Ge$_{2}$SiC (P3m1), under 16 GPa by GFN1-xTB (tight binding) => theoretical band gap 0.0 eV
MgAl$_{2}$HfO$_{6}$ (R32) by r²SCAN => theoretical band gap 4.4 eV
NaLaZr$_{2}$O$_{6}$ (Pmma), Pmma ordered phase, 33% dissimilar pairs by r²SCAN => theoretical band gap 4.2 eV
silica (P6$_{4}$22), (11$\bar{2}$0) in-plane biaxial strain of -3.6%, no out-of-plane cell relaxation by GGA-PBEsol => theoretical band gap 5.8 eV [measured: unstrained SiO2 (phase not stated): band gap 9.0 eV (300 K)]
CuAu-ordered Ga$_{0.5}$Al$_{0.5}$N (P$\bar{4}$m2) by HSE06@PBE => theoretical band gap 3.9 eV
ScTi3N4 (Pm-3m), on the lattice of ScIn3N4 by r²SCAN => theoretical band gap 0.0 eV
ordered AlSb$_{0.25}$As$_{0.75}$ (P$\bar{4}$3m), same cell size and shape as Ga$_{4}$SbAs$_{3}$ by PBE0 => theoretical band gap 2.1 eV
BaCaZr2O6 (I-42m) by GGA-PBE => theoretical band gap 3.7 eV
Sr2TiCrTe6 (P-3m1) by GGA-PBEsol => theoretical band gap 0.0 eV
Ga$_{3}$AlP$_{2}$As$_{2}$ (Pmm2), uniaxial ε_[001] = +2%, ε$_{⊥}$ = 0 by GGA-PBE => theoretical band gap 0.9 eV
B2 cesium hydride, [110], [001] shear strain component = +0.75% by PBE0 => theoretical band gap 4.2 eV [measured: CsH (Fm-3m): band gap 4.4 eV (at zero pressure)]
ZrSnHf$_{2}$Si$_{4}$O$_{16}$ (Immm), under biaxial strain of -3.6% in the (001) plane by GGA-PBEsol => theoretical band gap 2.1 eV
Zr$_{3}$Sn$_{3}$N$_{8}$ (Imm2) by optB88-vdW => theoretical band gap 0.9 eV
tausonite (strontium titanate), (111) in-plane biaxial strain of -4.5%, no out-of-plane cell relaxation by HSE => theoretical band gap 3.4 eV [measured: unstrained SrTiO3 (cubic perovskite, Pm-3m): band gap 3.2 eV]
LuGaO$_{3}$ (P3m1) by GW (G0W0 from PBE) (remark: doubtful) => theoretical band gap 0.2 eV
Ba$_{2}$TiSnO$_{6}$ (Amm2), +0.8% uniaxial strain parallel to [001] by GGA-PBEsol => theoretical band gap 2.1 eV
In$_{2}$Ga$_{3}$AlN$_{6}$ (Pm), under biaxial strain of -0.75% in the (001) plane by GGA-PBE => theoretical band gap 0.6 eV
ordered W$_{0.5}$Mo$_{0.5}$O$_{3}$ (Amm2), [100], [010] shear strain component = +2.4% by GW (G0W0 from PBE) => theoretical band gap 2.3 eV
Sr2LaNbO6 (Pmm2), +3% biaxial strain in the (001) plane by GGA-PBE => theoretical band gap 2.4 eV
calcium chloride (Fm$\bar{3}$m) by GGA-PBEsol => theoretical band gap 4.7 eV [measured: CaCl2 (Pnnm): band gap 10.5 eV (single crystal, XPS and quantum yield)]
YSc$_{2}$AlN$_{4}$ (P2/m) by r2SCANh => theoretical band gap 1.3 eV
ordered Ga$_{1.5}$Al$_{0.5}$O$_{3}$ (Cm) by GGA-PBE => theoretical band gap 2.8 eV [measured: Ga1.5Al0.5O3 (alloy, monoclinic beta, C2/m): band gap 5.15 eV (film, XPS energy loss onset)]
TiSiC2 (P63mc), on the lattice of MoSiC2 by AM05+SOC => theoretical band gap 0.3 eV
Ga$_{2}$AsBi (P$\bar{4}$m2) by PBE0 => theoretical band gap 0.0 eV